First-principles data

Crystal  Symmetry  System  Method  Theoretical VBM–CBM gap [eV]  measured
GeSi2N4  Pm  -0.8% uniaxial strain along [001]  GGA-PBEsol  3.67  -
rutile titanium dioxide  -  -0.5% (001) biaxial strain  HSE  3.32  unstrained TiO2 (rutile, P42/mnm): band gap = 3.0 eV
lanthanum scandate (LaScO<sub>3</sub>)  P2<sub>1</sub>/m, No. 11  constrained to the LaYO<sub>3</sub> lattice  GGA-PBE  4.00  unstrained LaScO3 (Pnma): band gap = 6.0 eV (onset of optical conductivity)
In<sub>2</sub>AlN<sub>3</sub>  Cmc2<sub>1</sub>, No. 36  uniaxial strain ∥ [010]: -3%  RPBE  0.84  -